Computed values

tetragonal InAgTe2 (I-42d, #122), ε_[110] = +1.5%, uniaxial by HSE06 => minimum optical phonon frequency ω_min at the Γ point (imaginary modes negative) 32.18 cm-1
monoclinic Zn2HgCd3Te6 (Cm, #8), (100) in-plane biaxial strain of +3%, no out-of-plane cell relaxation by Stillinger-Weber (force field) => minimum optical phonon frequency ω_min at the Γ point (imaginary modes negative) 45.57 cm-1
tetragonal Mn4Mg4Si3Ge (I4mm, #107) by HSE06 (remark: not the ground state) => calculated electronic band gap 0.00 eV
trigonal Hf2CsN3 (P-3m1, #164) by HSE06 => calculated E_g^dir 2.786 eV
monoclinic SnHfSe4 (P2/m, #10), with the lattice vectors of HfTiSe4 by PBEsol => D(E) averaged from about 0.2 eV below to about 0.2 eV above E_F 0.209 states/eV per atom
cubic AlIrV6 (Pm-3, #200) by PET-OMat-S (machine-learned potential) => E_f -0.34 eV atom⁻¹
rhombohedral Pt3S2 (R32, #155) by HSE06 (remark: without LO-TO splitting) => ω_max(Γ) 300 cm-1
Zr2CoSi2 (C2/m), -1% uniaxial strain along [100] by GAM => V/N 15.1 Å3/atom
AgAl3As2Te2 (P-4m2) by LDA (remark: doubtful: it includes the strain energy of another functional's geometry) => E_f -0.34 eV atom⁻¹
Zr2SnS5Te (P1) by r2SCAN+D3(BJ) => harmonic average of the effective mass of holes over crystal directions 0.598 mₑ
B2 CuPd by LDA => V/N 12.6 Å3/atom [experiment: volume 13.34 Å³/atom (diffraction)]
tetragonal CrVMoTaC2 (P4mm, #99), ε = +2% along [110], all other strain components zero by r2SCAN => average distance from each atom to its closest neighbor 2.021 Å, shortest Ta–neighbor distance in the first coordination shell 2.148 Å, longest Ta–neighbour distance in the first coordination sphere 2.237 Å
tetragonal PdNbTa2 (P4/mmm, #123) by r2SCAN-L => E_f -0.08 eV atom⁻¹
MgTiAu2Si2 (P-6m2) by PBEsol => elastic stiffness coefficient c13 72.41 GPa, elastic stiffness coefficient c33 159.8 GPa, elastic stiffness coefficient c44 69.28 GPa, largest local magnetic moment (spin contribution) 0.151 μ_B, Poisson's ratio (Hill) 0.284, polycrystalline longitudinal sound velocity 4.873 km s⁻¹
orthorhombic TaBa2RbO5 (Immm, #71), (010) in-plane biaxial strain of +1.6%, no out-of-plane cell relaxation by SevenNet-l3i5+D3(BJ) (machine-learned potential) => strain energy E_s 6.274 meV per atom, mean in-plane stress σ_∥ (positive = tensile) 3.337 GPa
BaZn2PtAu (I4mm) by r2SCAN => calculated density 10.03 g/cc, average distance from each atom to its closest neighbor 2.750 Å, lattice constant a 4.412 Å, unit cell dimension c 11.23 Å, avg. NN distance at the Zn site (8 neighbors) 2.867 Å